Computed values

## SnSi4C (Cm)
DFT-r2SCAN results
ΔH_f: 0.29 eV per atom

## VAu2 (No. 12)
MS-B86bl results
remark: doubtful: it includes the strain energy of another functional's geometry
ΔH_f: -0.09 eV per atom

## Mn2FeCo (No. 38), 1 + 1 superlattice
vdW-DF2 results
remark: doubtful: it includes the strain energy of another functional's geometry
ΔH_f: 0.13 eV per atom

## Cu6TiIn (No. 11), 2 + 2 superlattice
r²SCAN+SOC results
remark: doubtful: it includes the strain energy of another functional's geometry
ΔH_f: -0.05 eV per atom

## HfPd (No. 129)
rSCAN results
ΔH_f: -0.66 eV per atom
expt.: HfPd (Cmcm): formation enthalpy -134.8 kJ/mol (high-temperature mixing calorimetry at 1400 K)

## WPt (Pmma)
DFT-PBEsol results
ΔH_f: -0.27 eV per atom

## Co2PdNi3 (No. 156)
DFT (LDA) results
remark: doubtful: it includes the strain energy of another functional's geometry
ΔH_f: 0.10 eV per atom

## ordered Rb0.5K0.5NbO3 (No. 38), 1 + 1 superlattice
DFT-PBEsol results
ΔH_f: -2.61 eV per atom

## ordered Mg0.25Hg0.25Cd0.5Se (No. 82), 1 + 1 superlattice
BLYP results
ΔH_f: -0.83 eV per atom

## SnGeS2 (Pmc21), 1 + 1 superlattice
DFT (LDA) results
remark: doubtful: it includes the strain energy of another functional's geometry
ΔH_f: -0.45 eV per atom

## Rb2Pt3Se2S2 (No. 42), 1 + 1 superlattice
DFT-r2SCAN results
ΔH_f: -0.83 eV per atom

## TiPt2S6 (No. 148)
MS-B86bl results
remark: doubtful: it includes the strain energy of another functional's geometry
ΔH_f: -0.54 eV per atom